Simulation summary

Task: estimate the r2SCAN result for Ti2Se3 (space group R-3c, no. 167).
Answer: volume 21 A^3/atom

Q: What does MACE-MPA-0 (machine-learned potential) give for InAuNiSn (space group C2/m, no. 12)?
A: The volume is 20 A^3/atom.

Task: estimate the PBEsol result for Co5Cu2 (space group Immm, no. 71).
Answer: volume 11 A^3/atom

Task: estimate the PBEsol result for AuAg2 (space group Immm, no. 71).
Answer: volume 17 A^3/atom

Q: What does PBEsol give for Nb3MoCo4Si4 (space group Pm, no. 6)?
A: The volume is 13 A^3/atom.

Q: What does PBEsol give for TaZn3 (space group P63/mmc, no. 194)?
A: The volume is 14 A^3/atom.

Task: estimate the HSE06 result for HfTaN (space group P4/nmm).
Answer: volume 14 A^3/atom

Task: estimate the SevenNet-l3i5 (machine-learned potential) result for Sr3Ga2O6 (space group I4/mmm, no. 139).
Answer: volume 14 A^3/atom

Task: estimate the r2SCAN+D3(BJ) result for Bi3SbS2Se4 (space group Pm, no. 6).
Answer: volume 28 A^3/atom

Task: estimate the PBEsol result for U2Co2In (space group P4/mbm, no. 127).
Answer: volume 17 A^3/atom

Q: What does r2SCAN give for MoAu4 (space group I4/m, no. 87)?
A: The volume is 17 A^3/atom.

Q: What does PBEsol+U give for Fe2Si3Ge5As3P5 (space group P1, no. 1)?
A: The volume is 17 A^3/atom.

Task: estimate the EAM (force field) result for NiPtCu12 (space group P-1, no. 2).
Answer: volume 12 A^3/atom

Task: estimate the r2SCAN+D3(BJ)-ATM result for InAl3BAs5 (space group R3m, no. 160).
Answer: volume 22 A^3/atom

Experiment gives Nb5Pd4As4 (I4/m) a volume of 15.89 Å³/atom (diffraction).
Task: estimate the MACE-MPA-0 (machine-learned potential) result for Nb5Pd4As4 (space group I4/m).
Answer: volume 16 A^3/atom

Task: estimate the PET-OMat-S (machine-learned potential) result for CuBSSe (space group I212121, no. 24).
Answer: volume 16 A^3/atom

Q: What does SevenNet-0 (machine-learned potential) give for Ti3NbIr4Co4 (space group Imm2, no. 44)?
A: The volume is 13 A^3/atom.

Task: estimate the r2SCAN result for TiNb2WCo2 (space group I4mm, no. 107).
Answer: volume 15 A^3/atom

Task: estimate the Stillinger-Weber (force field) result for ordered Cd0.6Zn0.4Se (space group Cm, no. 8).
Answer: volume 26 A^3/atom

Task: estimate the r2SCAN+D3(BJ)-ATM result for SrMg2O3 (space group Immm, no. 71).
Answer: volume 12 A^3/atom

Q: What does r2SCAN give for ordered Nb0.75Ta0.25 (space group Fmmm, no. 69)?
A: The volume is 18 A^3/atom.

Experiment gives LiAlSi2O6 (C2/c) a volume of 9.74 Å³/atom (diffraction).
Q: What does rigid-ion Morse (force field) give for LiAlSi2O6 (space group C222)?
A: The volume is 13 A^3/atom.

Task: estimate the r2SCAN result for SrLaIn (space group P63/mmc, no. 194).
Answer: volume 35 A^3/atom

In experiments on Bi2Se2Te (R-3m), the volume is 29.43 Å³/atom (diffraction).
Q: What does PET-OMat-S+D3(BJ) (machine-learned potential) give for Bi2Se2Te (space group R3m)?
A: The volume is 30 A^3/atom.